DFT results

α-quartz SiO2 (space group P3221); PBEsol; volume 12.9 Å³ per atom [lab value: volume = 12.62 Å³/atom (diffraction)]